1. CrMn₂GeS₆ in R3, uniaxial strain ∥ [0001]: +3%: hybrid DFT (HSE06) density of states within about 0.2 eV of the Fermi level 0.160 states/eV per atom, spin polarisation near the Fermi level 42.25 %, largest spin moment on one atom 3.821 μB
2. InCu₂ in C2/m: DFT-PBEsol lattice constant a 9.878 Å, lattice constant b 3.019 Å, lattice constant c 6.361 Å, density 9.072 g/cm³, mean distance to the nearest neighbour 2.555 Å, β of the conventional cell 111.0 °
3. La2PdCuO6 in R-3: vdW-DF-C09 (remark: doubtful: it includes the strain energy of another functional's geometry) energy of formation -2.28 eV per atom
4. Hf₃Y₄Ge₃O₁₈ in Cm: DFT (LDA) computed band gap 3.51 eV
5. Cu₃SbSe₄ in Pmm2: DFT (r2SCAN) volume 22.9 Å³ per atom [experiment: Cu3SbSe4 (I-42m): volume 22.59 Å³/atom (diffraction)]
6. Al₇P₂As₃Sb₂ in R3m: PET-MAD-S 1.6+D3(BJ) (machine-learned potential) elastic constant C44 33.55 GPa, Poisson's ratio (Hill average) 0.266, Vickers hardness (empirical estimate) 5.586 GPa, longitudinal speed of sound in a polycrystal 5.667 km/s, transverse speed of sound in a polycrystal 3.201 km/s, elastic Debye temperature 369.4 K
7. Bi₄SeS₂ in R3̄m: hybrid DFT (HSE06) computed band gap 0.00 eV
8. La2NAs in P4/nmm: DFT-PBEsol energy of formation -1.41 eV per atom
9. W4S3Se5 in Pm: HSE06@PBE computed smallest direct gap 1.728 eV
10. Hg₂CdMgS₄ in Pmm2: PET-OMAD-S (machine-learned potential) lowest optical phonon at the zone centre (negative if imaginary) 26.56 cm⁻¹
11. ZrIr2Au in P4/mmm: PET-OMAD-S (machine-learned potential) volume 15.8 Å³ per atom
12. Pt₂Ta₃ZrGe₄ in P1, P1 ordering, 50% unlike pairs: DFT (r2SCAN) (remark: doubtful: the cell's symmetry or starting geometry may have kept it from a lower structure) energy of formation -0.43 eV per atom